How well do first-principles methods describe C5H5AlBr3N (P21/c)?

Volume
- calculated, r²SCAN+rVV10: 15.93 Å³/atom
- expt.: 16.41 Å³/atom (123 K, diffraction)